Calculations on C16 Zr2Ni in I4/mcm (+1.5% uniaxial strain along [110]) with PBEsol yield a computed bandgap energy of 0.0 eV. In experiments on unstrained Zr2Ni (I4/mcm), the band gap is 0 eV (a metal, no gap). With HISS+SOC, we obtain for RbLaIn2I6 in R3 a computed bandgap energy of 3.2 eV. Calculations on Hf2NiGa3 in R-3m with rMS-RPBEl yield a computed bandgap energy of 0.0 eV. Calculations on Mo2AuC in R3m with r2SCAN+SOC yield a computed bandgap energy of 0.0 eV. With HSE06, we obtain for Fr6H2BrCl3 in Cm a computed bandgap energy of 3.6 eV. With HSE06+D3(BJ), we obtain for HfZrSnS6 in Cm (-1% (001) biaxial strain) a computed bandgap energy of 1.3 eV. With PBEsol+DMFT, we obtain for Pt2Rh in I4/mmm a computed bandgap energy of 0.0 eV. Calculations on MgTiIrGa in F-43m with HSE06 yield a computed bandgap energy of 1.7 eV.